Calculated properties

Q: What does rVV10 give for C28H12F4N4O2S2 [P-1] (at a pressure of 2 GPa) (remark: doubtful: the cell isn't fully relaxed)?
A: The volume is 10.0 Å³ per atom.
In experiments on C28H12F4N4O2S2 (P-1) at ambient pressure, the volume is 11.58 Å³/atom (298 K, diffraction).

Task: estimate the rev-vdW-DF2 result for In2Ga2Te3O3 [Cm].
Answer: volume 22.9 Å³ per atom

Q: What does HSE06 give for Ag8Ni [I4/mmm] (+3% (001) biaxial strain)?
A: The volume is 17.1 Å³ per atom.

Task: estimate the PBEsol result for Co2Al2Pb [P-3m1].
Answer: volume 15.3 Å³ per atom

Q: What does PBEsol give for Ca6Mg2CN [P4/mmm] (at a pressure of 1 GPa)?
A: The volume is 24.9 Å³ per atom.

Q: What does PET-OMat-S+D3(BJ) (machine-learned potential) give for KTlCdZrS4 [I222]?
A: The volume is 24.8 Å³ per atom.

Q: What does PET-OMat-S (machine-learned potential) give for A15 Nb3Pt [Pm-3n]?
A: The volume is 17.6 Å³ per atom.
In experiments on it, the volume is 17.13 Å³/atom (diffraction).

Task: estimate the PET-OMat-S (machine-learned potential) result for ordered Mg0.25Cd0.75O [Pmmm].
Answer: volume 12.8 Å³ per atom

Q: What does r²SCAN give for CaRu2BSi2 [P4/mmm]?
A: The volume is 15.0 Å³ per atom.

Q: What does r²SCAN give for La5Ag4Cd [P4/mmm] (+1% (001) biaxial strain)?
A: The volume is 28.5 Å³ per atom.

Q: What does r²SCAN give for LaAlOSe2 [P4/nmm]?
A: The volume is 21.1 Å³ per atom.

Task: estimate the PET-OMAD-S (machine-learned potential) result for ordered Ge1.25Si1.75C [Pm] (at a pressure of 15 GPa).
Answer: volume 13.8 Å³ per atom

Q: What does r2SCAN+D3(BJ)-ATM give for C2N2S2Se [Pnma]?
A: The volume is 19.4 Å³ per atom.
In the lab, C2N2S2Se (Pnma) shows a volume of 20.39 Å³/atom (diffraction).

Q: What does PBEsol give for In3As2Sb [P-3m1] (+1.2% uniaxial strain along [0001])?
A: The volume is 24.3 Å³ per atom.

Task: estimate the r²SCAN result for MgYPd4SnPb [C2/m] (at a pressure of 5 GPa).
Answer: volume 17.8 Å³ per atom

Q: What does r²SCAN give for ordered Ga0.625Al0.375P [Amm2] (-2% uniaxial deformation along [001])?
A: The volume is 20.2 Å³ per atom.